First-principles data

Mg2SnSe4 (space group I-4) by HSE06+D3 => theoretical bandgap energy 2.43 eV
K2Si4O9 (space group P-3) by r2SCAN+rVV10 => cell volume per atom 15.8 Å³ per atom [observed: K2Si4O9 (P63/m): volume 12.00 Å³/atom (diffraction)]
As-doped CdTe (10^17.6 cm⁻³) grown at 500 °C with an anion share of 0.1 by r2SCAN (remark: in holes, at the solubility limit) => log₁₀(doping limit/cm⁻³) 18.90
Pd1 Se2 Tl2 (space group Cmmm, No. 65) by r2SCAN+rVV10 => density ρ 8.72 g/cc, energy above the lowest-energy combination of other phases 13 meV atom⁻¹, cohesive energy per atom 3.33 eV per atom, total density of states (TDOS) at E_F 0.12 per eV per atom
Bi2 K1 O6 Sr1 (space group P2_1/m, No. 11) by r²SCAN => density ρ 7.07 g/cc, energy above the lowest-energy combination of other phases 5 meV atom⁻¹, cohesive energy per atom 4.08 eV per atom, total density of states (TDOS) at E_F 0.08 per eV per atom
B1 Pt3 Re1 (space group P-3m1, No. 164) by PBEsol => theoretical bandgap energy 0.00 eV
Bi1 Br1 Cl6(100) slab (space group C2, No. 5) by vdW-DF3-opt2 => surface formation energy 0.11 J/m2
B6 Ba3 Rh7 (space group F222, No. 22) by r²SCAN => density ρ 8.13 g/cc, energy above the lowest-energy combination of other phases 32 meV atom⁻¹, cohesive energy per atom 5.60 eV per atom, total density of states (TDOS) at E_F 0.36 per eV per atom
Pb2OS (space group P4/nmm) by r2SCAN+rVV10 => magnetic moment 0.00 μB/atom
O4 Sn2 Th1 (space group I4/mmm, No. 139) by r2SCAN+rVV10 => cell volume per atom 16.4 Å³ per atom
CaAl2O4 (space group P21/m), compare: structure by LDA => V_0 (LDA) 10.42 Å³ per atom, LDA formation energy -3.422 eV per atom [observed: CaAl2O4 (P21/c): volume 12.73 Å³/atom (diffraction), formation enthalpy -2320 kJ/mol, or -3.44 eV/atom (298 K, thermochemical tables)]
In1 Pt2 Sn2 (space group P6_3mc, No. 186) by r²SCAN => E_f -0.55 eV per atom
PrTe2Se (space group Cmcm) by optB86b-vdW (remark: 4f moments left out) => magnetic moment 0.00 μB/atom
Ac2 Ge2 Pt1 Ru1 (space group Imm2, No. 44) by r²SCAN => theoretical bandgap energy 0.00 eV
Ra2FeNbO6 (space group Fm-3m) by r²SCAN => cell volume per atom 13.9 Å³ per atom
N5 Y1 Zr3 (space group Cm, No. 8) by r²SCAN => magnetic moment 0.00 μB/atom
BaSi (barium monosilicide) (space group Cmcm, No. 63), spin-unpolarized by r2SCAN+rVV10 => cell volume per atom 31.1 Å³ per atom [observed: BaSi (Cmcm): volume 30.97 Å³/atom (diffraction)]
Ni1 Si2 Y1 (space group Cmcm, No. 63) by r²SCAN => magnetic moment 0.00 μB/atom
CrSi2 (chromium disilicide) (space group I4/mmm, No. 139), (001) facet, spin-unpolarized by PBE => work function φ 4.41 eV [observed: CrSi2 (P6222): work function 3.7 eV]
B2 Ir2 Re1(103) slab (space group I4/mmm, No. 139) by RPBE => nitrogen adsorption energy calculated with the RPBE functional -1.21 eV, oxygen adsorption energy calculated with the RPBE functional -0.88 eV, RPBE adsorption energy of N relative to that of O -0.33 eV
In1 Li3 Rb2 S4 (space group Pmc2_1, No. 26) by r²SCAN => cell volume per atom 23.0 Å³ per atom
KVO3·H2O (space group P21/m) by r²SCAN => theoretical smallest direct band-gap energy E_g,dir 3.57 eV
C1 Hf1 Li1 N3 (space group R-3m, No. 166) by r²SCAN => surface energy weighted by Wulff facet area fractions 0.67 J/m2, largest {hkl} Wulff area fraction 57 %, degree of flatness of the equilibrium particle shape 1.46, elongation of the Wulff shape 1, Wulff crystal sphericity 0.83, 5 nm particle formation energy -1.001 eV per atom
Al2 S2 Se1 (space group I4_1md, No. 109) by HSE06 => theoretical smallest direct band-gap energy E_g,dir 3.93 eV